DFT results

In4GaSb5 (#44) by r²SCAN+rVV10 (remark: doubtful: it includes the strain energy of another functional's geometry) -> formation energy from the elements -0.2 eV per atom
InGa2PSb2 (#156) by DFT (PBEsol) -> average volume per atom 28 A^3/atom
La2Te3 (R-3c) by MVS -> effective mass of electrons 1.05 m_e
D022 TaPd3 by hybrid DFT (HSE06) -> formation energy from the elements -0.6 eV per atom; vs experiment: formation enthalpy = -144.4 kJ/mol (direct synthesis calorimetry at 1473 K)
SrAgSi3 (#107), on the lattice of SrAgGe3 by DFT (PBEsol) -> density of states within about 0.2 eV of the Fermi energy 0.264 states/eV per atom, ħω_p (directional average) 5.062 eV, ħω_p,ab 5.961 eV, c-axis Drude plasma frequency 2.409 eV, ρ × λ (directional average) 18.16 10⁻¹⁶ Ω m², bulk resistivity × MFP, basal plane 13.51 10⁻¹⁶ Ω m²
HfTa3CN3 (#221) by DFT-LDA -> density of states within about 0.2 eV of the Fermi energy 0.382 states/eV per atom, G_Hill 180.1 GPa, Young's modulus (Voigt–Reuss–Hill average) 462.4 GPa, elastic constant C11 755.3 GPa, elastic constant C12 156.4 GPa, elastic constant C44 126.5 GPa
Fe2CoPt6Ni3 (#12) by EAM (force field) -> G_Hill 56.93 GPa, Young's modulus (Voigt–Reuss–Hill average) 157.0 GPa, maximum phonon frequency at Γ (simulation cell) 242.4 cm-1, enthalpy of mixing ΔH_mix from the P4/mmm end members FePt2Ni and CoPt2Ni -2.640 meV/atom, ν (Hill average) 0.379, v_L (polycrystal) 4.206 km/s
Zn7Al (Fm-3m) by PET-MAD-S 1.6 (machine-learned potential) -> G_Hill 16.74 GPa, Young's modulus (Voigt–Reuss–Hill average) 46.65 GPa, elastic constant C11 134.3 GPa, elastic constant C12 42.19 GPa, elastic constant C44 7.13 GPa, ν (Hill average) 0.393
NbPdGe (#189) by HSE03 -> theoretical band gap 0.0 eV
LiYOS (#129) by PET-MAD-S 1.6+D3(BJ) (machine-learned potential) (remark: without LO-TO splitting) -> top zone-centre optical mode 573 cm-1
LaTlSe2 (R-3m) by DFT (PBEsol) -> mass density 6.756 g/cm^3, mean nearest-neighbour (NN) spacing 3.066 angstrom, lattice parameter along the a axis 4.352 angstrom, unit-cell parameter c 22.54 angstrom, ⟨d_NN⟩ (La site, 6-fold coordination) 2.989 angstrom
MgPb2I6 (#12), +1.5% uniaxial strain along [010] by PBEsol+D3(BJ) -> theoretical lowest direct bandgap 2.590 eV
K3SbTe4 (I-43m) by r²SCAN0 -> theoretical band gap 1.9 eV
CuTiP2 (#129) by hybrid DFT (HSE06) -> theoretical band gap 0.0 eV
Bi3O4Br (#123) by DFT-LDA -> theoretical lowest direct bandgap 1.496 eV
Li2Ta2SeS3 (P3m1), -1.5% uniaxial strain along [1-100] by DFT (r2SCAN) -> static dielectric constant κ 14